First-principles data

AgPu2F8 (P-1) / r²SCAN+U / volume magnetization μ0M: 0.73 T / electron spin polarisation at εF: 100 %
MnCo3Ir12 (P4/mmm) / DFT-r2SCAN / volume magnetization μ0M: 0.005 T / electron spin polarisation at εF: 13 %
Li2YbTa2O7 (I4/mmm) / DFT-r2SCAN / volume magnetization μ0M: 0.008 T / electron spin polarisation at εF: -85 %
AlAm3O5 (I4/mcm) / DFT-r2SCAN / volume magnetization μ0M: 1.87 T / electron spin polarisation at εF: 100 %
Sr2YPdO6 (Fm-3m) / DFT-r2SCAN / volume magnetization μ0M: 0.084 T / electron spin polarisation at εF: -90 %
MnCo2 (C2/m) / DFT-r2SCAN / volume magnetization μ0M: 2.36 T / electron spin polarisation at εF: -47 %
Na2LiMnBr6 (P1) / r²SCAN+U+rVV10 / volume magnetization μ0M: 0.18 T
Ca2Ni2O5 (Pbam) / r²SCAN+U / volume magnetization μ0M: 0.23 T / electron spin polarisation at εF: 96 %
Zr3MnCo7Ir (R3m) / DFT-r2SCAN / volume magnetization μ0M: 0.89 T / electron spin polarisation at εF: -31 %
Ni3Cu (Cmmm) / DFT-r2SCAN / volume magnetization μ0M: 0.51 T / electron spin polarisation at εF: -68 %
Co5PdSe8 (F-43m) / DFT-r2SCAN / volume magnetization μ0M: 0.054 T / electron spin polarisation at εF: 34 %
La3PtCu (P-1) / DFT-r2SCAN / volume magnetization μ0M: 0.021 T / electron spin polarisation at εF: 19 %
Nb2Fe5GeB2 (P4/mbm) / DFT-r2SCAN / volume magnetization μ0M: 0.064 T / electron spin polarisation at εF: -8 %
Cs2UNp2S6 (C2/m) / r²SCAN+rVV10 / volume magnetization μ0M: 0.33 T
Pd (Fm-3m) / DFT-r2SCAN / volume magnetization μ0M: 0.32 T / electron spin polarisation at εF: -79 %
HfCr2 (Cmcm) / DFT-r2SCAN / volume magnetization μ0M: 0.014 T / electron spin polarisation at εF: -5 %
MoPt12Cu3 (P4/mmm) / DFT-r2SCAN / volume magnetization μ0M: 0.015 T / electron spin polarisation at εF: 5 %
Cs2KPuBr5 (Cmc2_1) / r²SCAN+U / volume magnetization μ0M: 0.18 T
KCeSe2 (R-3m) / r²SCAN+rVV10 / volume magnetization μ0M: 0.094 T [observed: saturation moment per atom 0.25 μB (in a saturating field, in the basal plane, 0.42 K, isothermal magnetization)]
La3AlSn (C2/m) / DFT-r2SCAN / volume magnetization μ0M: 0.082 T / electron spin polarisation at εF: 45 %
Rb3Pu2TiSe6 (C2/m) / r²SCAN+rVV10 / volume magnetization μ0M: 0.36 T
AgSeO4 (C2/c) / DFT-r2SCAN / volume magnetization μ0M: 0.13 T
Zr3CoIr (C2/m) / DFT-r2SCAN / volume magnetization μ0M: 0.032 T / electron spin polarisation at εF: 8 %
Co2VIn (P4/mmm) / DFT-r2SCAN / volume magnetization μ0M: 0.064 T / electron spin polarisation at εF: 61 %
SrLaAg3 (Cmcm) / DFT-r2SCAN / volume magnetization μ0M: 0.037 T / electron spin polarisation at εF: 15 %
Rb2PuBr4 (C2/m) / r²SCAN+rVV10 / volume magnetization μ0M: 0.28 T / electron spin polarisation at εF: 100 %
KCuScF6 (C2) / r²SCAN+U / volume magnetization μ0M: 0.081 T
Nb2MoCr (Imma) / DFT-r2SCAN / volume magnetization μ0M: 0.088 T / electron spin polarisation at εF: -28 %
Cr2Fe3Rh4 (C2/m) / DFT-r2SCAN / volume magnetization μ0M: 0.42 T / electron spin polarisation at εF: -36 %
MnFe3Co8Ga4 (R-3m) / DFT-r2SCAN / volume magnetization μ0M: 1.28 T / electron spin polarisation at εF: -7 %
YCoIr (Imma) / DFT-r2SCAN / volume magnetization μ0M: 0.40 T / electron spin polarisation at εF: -38 %
VNiRh2 (R-3m) / DFT-r2SCAN / volume magnetization μ0M: 0.11 T / electron spin polarisation at εF: -11 %